Computed values

compound & symmetry & case & expt. & functional & remark & result \\
\hline
WCo₂Pt & P4/mmm & - & - & AM05 & - & ⟨vF⟩ 2.233 10⁵ m/s; isotropic shear modulus μ (Hill approximation) 152.4 GPa; VRH-averaged elastic modulus E 392.5 GPa; elastic modulus C11 485.9 GPa; elastic modulus C12 226.5 GPa; elastic modulus C13 239.6 GPa \\
Cs₅CoSeO₂ & P4/mmm & - & - & GGA-PBEsol & - & ΔHf -1.07 eV/atom \\
wurtzite InN & P6₃mc & - & band gap 0.7 eV (photoluminescence) & HSE06 & - & computed lowest direct band-gap energy E_dir 0.506 eV \\
ZrAl3-type Pd₃In & I4/mmm & biaxial ε∥ = -1%, (110) plane & - & PET-OMAD-S (machine-learned potential) & - & volume per atom 15.5 Å3/atom \\
CaLaMn4As4 & P4/mmm & - & - & PBEsol+SOC & - & density of electronic states g(E) within roughly 0.2 eV on either side of the Fermi level 0.948 states/eV per atom; largest atomic spin magnetic moment 3.183 μB; maximum absolute site-resolved orbital moment m_orb 0.026 μB \\
C7H5Br2NO2 & P-1 & - & - & r2SCAN+D3(BJ) & - & d_max from O to its first coordination shell 1.002 Å \\
MgZn₄O₅ & Immm & biaxial ε∥ = +1%, (001) plane & - & rigid-ion Morse (force field) & - & strain energy per atom 2.092 meV per atom; mean in-plane stress (negative in compression) 3.617 GPa \\
BaCaMg₄As₄ & Cmme & - & - & GGA-PBEsol & doubtful: the gap is so narrow that the bands may be inverted & harmonic mean of the directional hole effective masses 0.387 mₑ \\
TaRhAl₅ & P4/mmm & - & - & GGA-PBEsol & - & min. optical phonon freq. at Γ (imag. as negative) 122.3 cm⁻¹ \\
Au₄Pd₄Ge & I4/mmm & - & - & GGA-PBEsol & - & min. optical phonon freq. at Γ (imag. as negative) 71.06 cm⁻¹ \\
Ta₇Ru & I4/mmm & - & - & PBEsol+SOC & - & density of electronic states g(E) within roughly 0.2 eV on either side of the Fermi level 0.872 states/eV per atom \\
MgHg2STe2 & Cm & - & - & PET-OMAD-S (machine-learned potential) & - & ΔHf -0.41 eV/atom \\
Tl₄MoS₄ & P4̄3m & - & - & GGA-PBEsol & - & density of electronic states g(E) within roughly 0.2 eV on either side of the Fermi level 0.595 states/eV per atom; spin polarization around the Fermi energy 2.37 % \\
TiNi₅ & C2/m & - & - & r²SCAN & - & density of electronic states g(E) within roughly 0.2 eV on either side of the Fermi level 1.017 states/eV per atom \\
VPSe & Immm & biaxial ε∥ = +1.5%, (001) plane & - & r²SCAN & - & unit cell dimension a 3.423 Å; b-axis length 4.792 Å; unit-cell parameter c 11.59 Å; density ρ 5.623 g/cm3; ⟨dNN⟩ 2.489 Å; shortest center-to-vertex distance in the V coordination polyhedron 2.521 Å \\
β-Al₂TiO₅ & - & biaxial ε∥ = +2.4%, (001) plane & - & r²SCAN & doubtful & strain energy per atom 13.82 meV per atom \\
PdGa₂F₈ & C2/m & - & - & HSE06 & doubtful: a missing or small moment may come from starting with too little spin, or none & computed bandgap energy 2.77 eV \\
TiPt4Cu & F-43m & - & - & r²SCAN & - & ΔHf -0.27 eV/atom \\
Mg2CdZnTe4 & I-42m & - & - & GGA-PBEsol & - & volume per atom 32.2 Å3/atom \\
Ru₃PtGa₄ & R3̄m & - & - & r²SCAN & - & density of electronic states g(E) within roughly 0.2 eV on either side of the Fermi level 0.275 states/eV per atom \\
ZrIr₂Au & P4/mmm & uniaxially strained by -2% along [001] & - & v2-sregTM & - & density of electronic states g(E) within roughly 0.2 eV on either side of the Fermi level 0.731 states/eV per atom; ⟨vF⟩ 3.493 10⁵ m/s \\
Zn₃Se₂Te & I4̄m2 & - & - & PET-MAD-S 1.6 (machine-learned potential) & - & ΔHf -0.76 eV/atom \\
TlRbLi₂Te₂ & P4mm & - & - & LDA & - & computed bandgap energy 1.28 eV \\
ScPt5Sb & P4/mmm & - & - & HSE06 & - & computed bandgap energy 0.00 eV \\
Hg₂Cd₃Te₅ & R3m & - & - & BLYP+D3(BJ) & - & volume per atom 35.1 Å3/atom \\
Ga₃AlN₄ & P3m1 & uniaxially strained by +0.8% along [0001] & - & GGA-PBEsol & - & harmonic mean of the directional hole effective masses 0.603 mₑ; strain energy per atom 0.732 meV per atom; uniaxial tensile stress (negative in compression) 2.777 GPa \\
TiAl7 & Fm-3m & - & - & SevenNet-l3i5 (machine-learned potential) & - & ΔHf -0.19 eV/atom \\
CCl₃F₃Ge & C2/m & uniaxially strained by +3% along [100] & - & HSE06+D3 & - & computed lowest direct band-gap energy E_dir 6.501 eV \\
Ag5Al2 & I4/mmm & at 2.5 GPa & - & PET-OMat-S (machine-learned potential) & - & volume per atom 16.6 Å3/atom \\
C₇H₁₁NO₄ & P2₁ & at a pressure of 2 GPa & - & HSE06+D3(BJ) & doubtful & conduction-band effective mass 3.35 mₑ \\
ZnSiO₃ & R32 & biaxial ε∥ = -0.5%, (0001) plane & unstrained ZnSiO3 (amorphous): density 3.86 g/cm³ (glass) & GGA-PBEsol & - & unit cell dimension a 4.892 Å; unit-cell parameter c 12.81 Å; density ρ 5.310 g/cm3; ⟨dNN⟩ 1.834 Å; shortest center-to-vertex distance in the O coordination polyhedron 1.785 Å; d_max from O to its first coordination shell 1.940 Å \\
Cs₂NiRhS₄ & P2/c & uniaxially strained by -2% along [010] & - & r²SCAN & - & volume per atom 22.0 Å3/atom \\